First-principles data

DFT (PBE) predicts that AlSb (F-43m) (+1.6% uniaxial strain along [110]) has a strain-induced change in total energy of 1.662 meV/atom and an applied uniaxial stress (σ > 0 for tension) of 1.183 GPa.
rigid-ion Morse (force field) predicts that Mg1 O3 Zn2 (C2/m) (uniaxial ε_[100] = +1.6%, ε_⊥ = 0) has a strain-induced change in total energy of 2.390 meV/atom and an applied uniaxial stress (σ > 0 for tension) of 5.120 GPa.
RPBE gives Ba1 O6 Pb1 Sn1 Ti1 (P42/mmc) (remark: doubtful: it includes the strain energy of another functional's geometry) a formation energy from the elements of -2.05 eV atom⁻¹.
DFT (PBE) gives cubic CrN (remark: not the ground state) an electronic density of states near the Fermi level (within about 0.2 eV) of 1.218 states/eV per atom, a mean carrier speed at the Fermi energy of 2.344 10⁵ m/s, a spin polarisation of the electronic states near the Fermi level of 62.27 % and a maximum site-projected spin moment of 1.891 μ_B. When CrN (Fm-3m) is measured, the ordered moment is 2.4 μB (for Cr, in the orthorhombic phase below the Néel point, by neutron diffraction).
DFT (PBEsol) predicts that Y3Si6N11 (P4bm) (-2.25% biaxial strain in the (110) plane, other dimensions held) has a mean nearest-neighbour distance of 1.799 Å, a shortest Si–neighbor distance in the first coordination shell of 1.650 Å and a distance from Si to its farthest first-shell neighbor of 1.736 Å.
HSE06@PBE predicts that Hf2SnSiO8 (P-1) (-0.5% biaxial strain in the (010) plane) has a computed energy gap of 4.89 eV.
DFT (PBE) predicts that a sheet of O6 Sn1 Sr5 (remark: doubtful) has an ionization potential of 1.71 eV.
DFT (PBEsol) gives orthorhombic perovskite BaPbO3 ((001)-plane biaxial strain: +2.4%, cell clamped out of plane) a computed energy gap of 0.15 eV.
PBE+D3(BJ) gives Ga2 N1 P1 (R3m) (using the Al2NP cell parameters) an electronic density of states near the Fermi level (within about 0.2 eV) of 0.074 states/eV per atom.
PET-MAD-S 1.6 (machine-learned potential) gives In2GaYN4 (P3m1) a bulk modulus K of 137 GPa.
r2SCAN meta-GGA gives Co1 Mn1 Ni6 (Pmm2) a net magnetization of 1.21 μ_B/atom.
PET-OMat-S (machine-learned potential) predicts that Pt1 Ti1 (Pm-3m) (using the NiTi cell parameters) (remark: without LO-TO splitting) has a highest phonon wavenumber at q = 0 (without LO–TO splitting) of 250 cm⁻¹.
MACE-MPA-0+D3(BJ) (machine-learned potential) predicts that In1 N3 Sc1 Y1 (Imm2) has a G_VRH of 115.0 GPa, an E_Hill of 285.3 GPa, a Poisson's ratio from the Hill-averaged bulk and shear moduli of 0.241, a longitudinal sound velocity v_l (polycrystalline) of 7.311 km/s, a polycrystalline transverse sound velocity of 4.271 km/s and a Debye temperature derived from elastic moduli of 603.4 K.
DFT (PBE) predicts that FeCoW2O8 (P2) (+2% biaxial strain in the (001) plane) has a distance from Co to its farthest first-shell neighbor of 2.202 Å and a strain perpendicular to the (001) plane of -1.456 %.
PW91 predicts that a sheet of Ge1 Se4 Sn1 (using the ZrSnSe4 cell parameters) has a computed energy gap of 0.16 eV.
LAK gives La1 P2 Ru2 (I4/mmm) a cell volume per atom of 18.4 Å³/atom.